First-principles data

| Formula | Space group | Method | Atomic volume [Å3/atom] | expt. |
|---|---|---|---|---|
| ScPt | Cmcm | DFT (r2SCAN) | 18.6 | ScPt (Pm-3m): volume 17.48 Å³/atom (diffraction) |
| LuInTe | P4/nmm | r2SCAN+rVV10 | 26.6 | - |
| HgO2 | Pbca | r2SCAN+D4 | 14.8 | volume 14.62 Å³/atom (diffraction) |
| Si7AsH7 | P1 | r2SCAN+rVV10 | 15.3 | - |
| LiBi | P-6m2 | DFT (r2SCAN) | 24.3 | - |
| full-Heusler Ru2MnSb | - | DFT (r2SCAN) | 15.0 | - |
| bismuth tantalate | C2/c | vdW-DF-cx | 13.9 | BiTaO4 (Pnna): volume 13.72 Å³/atom (diffraction) |
| Ru2VGa | I4/mmm | DFT (r2SCAN) | 13.3 | - |
| sodium nitride | P4/nmm | r2SCAN+rVV10 | 28.0 | Na3N (Pm-3m): volume 26.37 Å³/atom (293 K, diffraction) |
| B2CN2 | Cm | r2SCAN+rVV10 | 8.9 | - |
| LaAl2Ge2 | P-3m1 | DFT (r2SCAN) | 22.5 | volume 22.43 Å³/atom (diffraction) |
| aluminium arsenate | I-4 | DFT (r2SCAN) | 16.4 | AlAsO4 (P3121): volume 13.61 Å³/atom (173 K, diffraction) |
| CaGeF | R-3m | DFT (r2SCAN) | 18.6 | - |
| Ti2Ni2B3C2 | I4/mmm | DFT (PBE) | 9.8 | - |
| CsCuMgSe2 | I-4m2 | hybrid DFT (HSE06) | 26.8 | - |
| TaNbCCl2 | P3m1 | r2SCAN+rVV10 | 16.9 | - |